Q: What does PET-MAD-S 1.6 (machine-learned potential) give for AlAs3Ga2 (I-4m2)?
A: The formation energy per atom is -0.50 eV per atom.

Experiment gives the (10-10) surface of OZn (P63mc) an ionisation energy of 7.82 eV ((10-10) face).
Task: estimate the PBE0@PBE result for a (10-10)-oriented surface of zincite (OZn) (thickness t = 5.7 Å).
Answer: E_vac − E_VBM 7.80 eV

Task: estimate the PBEsol result for Ba2O8TeW (I-4).
Answer: electron effective mass m* 0.96 mₑ

Task: estimate the LDA result for an atomically thin sheet of O2Sn (P63mc) (2 layers thick).
Answer: mh* (harmonic average over directions) 3.754 mₑ

Task: estimate the PBE result for As_C in CIn2S (R3m) (As doping level: 25%).
Answer: computed energy gap between occupied and unoccupied states 0.000 eV

In experiments on bulk MgO (Fm-3m), the band gap is 7.83 eV.
Q: What does HSE06@PBE give for the (11-20) surface of h-MgO (P63/mmc) (7.0 Å film)?
A: The computed smallest direct gap is 4.591 eV.

Q: What does LDA give for Mo2P4TaW (Pmm2) (remark: doubtful: it includes the strain energy of another functional's geometry)?
A: The formation energy per atom is -0.76 eV per atom.

Q: What does MACE-MPA-0 (machine-learned potential) give for Zr_Nb in CNbW (P4/nmm) (on 1 of 8 sublattice sites)?
A: The ΔE_sub is -0.56 eV.

In the lab, BiIn (P4/nmm) shows a = 4.991, c = 4.776 Å (single crystal, single-crystal X-ray diffraction).
Q: What does PBEsol give for BiIn (P4/nmm)?
A: The unit-cell edge length a is 4.884 Å, the cell parameter along the c axis is 4.910 Å, the crystal density is 9.179 g/cm3, the average nearest-neighbour interatomic distance is 3.113 Å and the shortest interatomic distance is 3.113 Å.

Task: estimate the PBE+D3 result for the (100) surface of SrHBr (P4/nmm) (8.4 Å film) (remark: doubtful: it includes the strain energy of another functional's geometry).
Answer: γ_surf 0.59 J/m2

Q: What does AM05 give for Ge_Be in Be4NiSi (F-43m) (on 1 of 16 sublattice sites)?
A: The mean density of states in a window of roughly ±0.4 eV centred on EF is 0.267 states/eV per atom.

Q: What does PBE+D3(BJ) give for CuPt-ordered Ga0.5Al0.5As(11-20) surface (thickness t = 10.2 Å)?
A: The electron affinity χ is 4.29 eV.

Q: What does r2SCAN give for ordered Mg0.5Zn0.5O(010) surface (Cm) (thickness t = 6.5 Å)?
A: The γ_surf is 1.37 J/m2.

Task: estimate the optB88-vdW result for HfPtSi2(010) surface (Pmc21) (thickness t = 6.8 Å).
Answer: E_vac − EF 3.66 eV

Task: estimate the PBE result for neutral Va_Ti in C54-Si2Ti (biaxial ε∥ = +2.4% on (001), 36 atoms/cell).
Answer: mean density of states in a window of roughly ±0.4 eV centred on EF 0.432 states/eV per atom

Q: What does PBEsol give for AlRu (R-3m)?
A: The mean density of states in a window of roughly ±0.4 eV centred on EF is 0.759 states/eV per atom.

Task: estimate the PBEsol result for CdFNZn(11-20) surface (P3m1) (thickness t = 6.8 Å).
Answer: E_vac − E_VBM 4.94 eV

Q: What does PBEsol give for pyrite-type CdS2(001) surface (Pa-3) (thickness t = 12.6 Å)?
A: The E_vac − E_VBM is 4.99 eV.

Q: What does r2SCAN+rVV10 give for neutral Va_P in BP (P63/mmc) (48-atom supercell, P-rich conditions)?
A: The ΔEf is 6.76 eV.

Task: estimate the r2SCAN result for BeInN(001) surface (Cmce) (thickness t = 5.0 Å).
Answer: E_vac − E_VBM 4.28 eV

Q: What does rev-vdW-DF2 give for W_Ti in HfN3TiZr (P3m1) (on 1 of 4 sublattice sites) (remark: doubtful: it includes the strain energy of another functional's geometry)?
A: The ΔE_sub is 3.28 eV.

Q: What does LDA give for the (10-10) surface of ScRuGe (P-62m) (17.8 Å film)?
A: The mean density of states in a window of roughly ±0.2 eV centred on EF is 0.504 states/eV per atom.

Task: estimate the r2SCAN+rVV10 result for neutral Va_Pt (next to 3 S and 3 Te) in Pt2SSe2Te (P3m1) (24-site supercell).
Answer: mean density of states in a window of roughly ±0.4 eV centred on EF 0.371 states/eV per atom

Q: What does PET-OMAD-S (machine-learned potential) give for HgS4Se2Zn5 (Cm)?
A: The average volume per atom is 21.1 Å3/atom.

Task: estimate the PBE result for MoNTi(100) surface (I-4m2) (thickness t = 8.5 Å).
Answer: E_vac − EF 3.72 eV

Task: estimate the LDA result for IrTeSe (Cm) (remark: doubtful: it includes the strain energy of another functional's geometry).
Answer: energy relative to the composition-weighted average of IrTe2 and IrSe2 in their C2/m forms 30.44 meV/atom

As measured, Cl2Mg (hexagonal, R-3m) has a formation enthalpy of -641.3 kJ/mol (298 K).
Task: estimate the SevenNet-l3i5 (machine-learned potential) result for Cl2Mg (Pna21).
Answer: formation energy per atom -1.82 eV per atom

Task: estimate the RPBE result for a film, in (100) orientation, of IrO2 (thickness ~11 Å, Se replacing the outermost O atoms).
Answer: mean density of states in a window of roughly ±0.2 eV centred on EF 0.677 states/eV per atom

Task: estimate the PBEsol result for Co substituting for Cr (next to 12 Cr and 2 P) in Cr3P (I-4) (4.17% Co).
Answer: mean density of states in a window of roughly ±0.4 eV centred on EF 0.996 states/eV per atom

Task: estimate the r2SCAN result for AsGa2N(100) surface (Pmn21) (thickness t = 7.1 Å).
Answer: average nearest-neighbour interatomic distance 2.037 Å, distance between the top and bottom atomic planes of the slab 6.427 Å and shortest interatomic distance 1.875 Å

Q: What does revTPSS give for neutral Va_C in CN2Ta3 (R32) (24-site supercell)?
A: The mean density of states in a window of roughly ±0.4 eV centred on EF is 0.352 states/eV per atom.

Task: estimate the PBE+D3(BJ) result for neutral H_i in ordered GaSe0.75S0.25 (P3m1) (32-site supercell).
Answer: maximum atomic displacement in the host lattice 0.534 Å